At the SevenNet-0 (machine-learned potential) level, PtPdGeSi (No. 6) (+0.5% isotropic strain within the (001) plane) shows a volume per atom of 16 Å³ per atom.
According to PBEsol, TiTa<sub>3</sub>C<sub>4</sub> (No. 221) has a volume per atom of 11 Å³ per atom.
According to PET-OMat-S (machine-learned potential), Mo6CaS8 (R-3) has a volume per atom of 19 Å³ per atom.
According to MACE-MPA-0 (machine-learned potential), MoSnSi (P3212) (-3% biaxial strain in the (0001) plane) has a volume per atom of 16 Å³ per atom.
At the MACE-MPA-0 (machine-learned potential) level, tetragonal WO3 (P4/ncc) (+1.2% biaxial strain in the (001) plane) (remark: doubtful) shows a volume per atom of 15 Å³ per atom. Experimentally, unstrained WO3 (P4/ncc) has a volume of 13.74 Å³/atom (diffraction).
At the PBE level, paraelectric lithium metaniobate (No. 167) (-2% isotropic strain within the (11-20) plane) shows a volume per atom of 11 Å³ per atom. When unstrained LiNbO3 (R-3c) is measured, the volume is 10.29 Å³/atom (diffraction).
According to PET-OMat-S (machine-learned potential), B2 AuMg (Pm-3m) has a volume per atom of 18 Å³ per atom. In experiments on AuMg (Pm-3m), the volume is 17.31 Å³/atom (diffraction).
At the PET-OMat-S (machine-learned potential) level, SnSiC2 (P63mc) (-0.5% uniaxial strain along [0001]) shows a volume per atom of 13 Å³ per atom.
According to PET-MAD-S 1.6+D3(BJ) (machine-learned potential), SrCaF<sub>2</sub>I<sub>2</sub> (No. 166) has a volume per atom of 27 Å³ per atom.
According to PET-MAD-S 1.6 (machine-learned potential), NbHf<sub>2</sub>C<sub>2</sub>N (No. 107) has a volume per atom of 12 Å³ per atom.
At the PET-OMat-S (machine-learned potential) level, CoIr<sub>2</sub>Ru<sub>2</sub> (No. 160) ([0001] axis strained uniaxially by +4.5%) shows a volume per atom of 14 Å³ per atom.
According to LDA, lithium hexafluoroaurate (No. 148) (-0.8% isotropic strain within the (0001) plane) has a volume per atom of 10 Å³ per atom.
At the revTPSS level, SnGe<sub>2</sub>Si<sub>5</sub> (No. 156) (-1.6% isotropic strain within the (0001) plane) shows a volume per atom of 21 Å³ per atom.
At the PBEsol level, B2 CoFe (No. 221) shows a volume per atom of 11 Å³ per atom. Experimentally, it has a volume of 11.66 Å³/atom (diffraction).
At the GFN1-xTB (tight binding) level, Ga<sub>4</sub>P<sub>3</sub>As (No. 38) shows a volume per atom of 23 Å³ per atom.
At the LDA level, Zr<sub>2</sub>S<sub>3</sub>Te (No. 31) (-1% isotropic strain within the (010) plane) shows a volume per atom of 23 Å³ per atom.
According to PBEsol, ZnSnPF (No. 123) has a volume per atom of 18 Å³ per atom.
According to LDA, CuPt-ordered GaInP<sub>2</sub> (-1% isotropic strain within the (0001) plane) has a volume per atom of 22 Å³ per atom.
At the PBE level, BaSrSb4O12 (P2/m) shows a volume per atom of 16 Å³ per atom.
At the PBE level, GaTlMg<sub>10</sub> (No. 5) shows a volume per atom of 22 Å³ per atom.
At the r2SCAN+rVV10 level, SnHfSSe<sub>3</sub> (No. 156) (under 4.5 GPa) shows a volume per atom of 23 Å³ per atom.
According to PBEsol, SnCd<sub>2</sub>Pb<sub>2</sub>S<sub>5</sub> (No. 160) has a volume per atom of 23 Å³ per atom.
According to PBEsol, cubic cesium cadmium trichloride has a volume per atom of 28 Å³ per atom. Experiment gives CsCdCl3 (Pm-3m) a volume of 28.12 Å³/atom (diffraction).
At the PBEsol level, InAl (R-3m) (at 4 GPa) shows a volume per atom of 20 Å³ per atom.
At the WC level, VO (Pm-3m) shows a volume per atom of 10 Å³ per atom. In experiments on VO (Fm-3m), the volume is 8.74 Å³/atom (diffraction).
At the SevenNet-0 (machine-learned potential) level, In<sub>5</sub>AgS<sub>8</sub> (No. 216) (-1% isotropic strain within the (001) plane) shows a volume per atom of 24 Å³ per atom.
According to PET-OMAD-S (machine-learned potential), AgMo<sub>3</sub> (No. 223) has a volume per atom of 15 Å³ per atom.
At the r²SCAN level, zinc-blende aluminium antimonide (-2.4% isotropic strain within the (001) plane) shows a volume per atom of 29 Å³ per atom. As measured, unstrained AlSb (F-43m) has a volume of 28.86 Å³/atom (diffraction).
At the MS2 level, AlInP<sub>2</sub> (No. 115) shows a volume per atom of 23 Å³ per atom.
According to MACE-MPA-0 (machine-learned potential), IrRuO<sub>4</sub> (No. 113) (-3% isotropic strain within the (110) plane) has a volume per atom of 11 Å³ per atom.
According to PBEsol, dinickel phosphide (No. 225) has a volume per atom of 12 Å³ per atom. As measured, Ni2P (P-62m) has a volume of 11.17 Å³/atom (diffraction).
At the PBEsol level, Ta<sub>7</sub>ZrC<sub>8</sub> (No. 10) (under 5 GPa) shows a volume per atom of 11 Å³ per atom.